Calculated properties

1T-PdTe$_{2}$; r2SCAN+rVV10; a-axis lattice constant: 4.052 angstrom; c: 5.161 angstrom [experiment: a = 4.037, c = 5.132 Å (merenskyite)]
TiCoSn in F-43m; DFT-LDA; a-axis lattice constant: 5.813 angstrom [experiment: a = 5.997 Å (diffraction)]
triclinic TlInP$_{2}$Se$_{6}$ in P-1; HSEsol; a-axis lattice constant: 6.432 angstrom; b: 7.672 angstrom; c: 12.088 angstrom; unit cell angle ∠(b, c): 101.54 degrees; beta: 93.42 degrees; angle between the a and b axes: 111.93 degrees
hcp Ho in P63/mmc; r2SCANh; a-axis lattice constant: 3.580 angstrom; c: 5.774 angstrom [experiment: a = 3.56, c = 5.63 Å (hcp (A3))]